Calculated properties

In2Al2AsSb3 in Imm2 by PBEsol -> mean atomic volume 24.6 Å3/atom
Cs2Se in P63/mmc by r²SCAN -> mean atomic volume 42.0 Å3/atom
BiScO3 in Pm-3m by MACE-MPA-0 (machine-learned potential) -> mean atomic volume 13.6 Å3/atom [observed: BiScO3 (C2): volume = 13.73 Å³/atom (diffraction)]
Ag5Al3 in C2 by PET-OMat-S (machine-learned potential) -> mean atomic volume 16.9 Å3/atom
TaRuAlCo in Pmmm by PET-OMat-S (machine-learned potential) -> mean atomic volume 14.1 Å3/atom
TaN in P63/mmc by r²SCAN+rVV10 -> mean atomic volume 10.7 Å3/atom [observed: volume = 9.89 Å³/atom (diffraction)]
Nb2Se5 in I4/mmm, pressurized to 2 GPa by CHGNet 0.3.0 (machine-learned potential) -> mean atomic volume 39.9 Å3/atom
Pt2Al3 in P-3m1, -0.8% biaxial strain in the (0001) plane by MEAM (force field) -> mean atomic volume 16.1 Å3/atom
Rb4TiPtCl12 in P-3m1 by PBEsol -> mean atomic volume 27.0 Å3/atom
Sb2S2Te in I4/mmm, pressurized to 4 GPa by r²SCAN -> mean atomic volume 24.0 Å3/atom
TaMo3S8 in P-6m2, +1.5% uniaxial strain parallel to [0001] by GFN1-xTB (tight binding) (remark: doubtful: it relaxed to a cell whose proportions differ from the given one's by over 8%) -> mean atomic volume 17.9 Å3/atom
SnWS4 in P2/m, pressurized to 1 GPa by rev-vdW-DF2 -> mean atomic volume 20.5 Å3/atom